Simulation summary

With DFT (r2SCAN), we obtain for BeCaO2 (I-42d, no. 122) (ε_biax = +1.5% in the (001) plane) a mean atomic volume of 10.3 Å^3/atom.
Measurements on C14H18Au2Cl4N2 (C2/m) find a volume of 11.88 Å³/atom (298 K, diffraction). Calculations on C14H18Au2Cl4N2 (C2/m) with r²SCAN+D3(BJ) yield a mean atomic volume of 11.0 Å^3/atom.
With MS-B86bl, we obtain for Co4GeSi (P4/mmm, no. 123) (remark: doubtful: it includes the strain energy of another functional's geometry) an E_form of 0.01 eV atom⁻¹.
Calculations on V3Se (I-42m, no. 121) with DFT (r2SCAN) yield a cell parameter a of 9.596 angstrom, a lattice parameter c of 4.737 angstrom, a theoretical density of 7.060 g cm⁻³, a nearest-neighbor distance averaged over all atoms of 2.432 angstrom, a shortest Se nearest-neighbour distance of 2.452 angstrom and a largest Se–ligand distance in the first coordination shell of 2.485 angstrom.
Calculations on ferrous metasilicate (FeSiO3) (Pmma, no. 51) with vdW-DF-C09 yield a magnetization M of 0.80 μ_B/atom.
Calculations on C8H10N2O3 (Cc, no. 9) (at p = 8 GPa) with DFT (LDA) yield a theoretical Eg of 2.00 eV.
Calculations on CO2 (P6222) with AFQMC yield an E_coh of 4.953 eV atom⁻¹.
With hybrid DFT (HSE06), we obtain for Cu4Zn2SiGeSe6Te2 (Pm, no. 6) (sheared by +5.4% between the [010] and [100] axes) a theoretical Eg of 0.87 eV.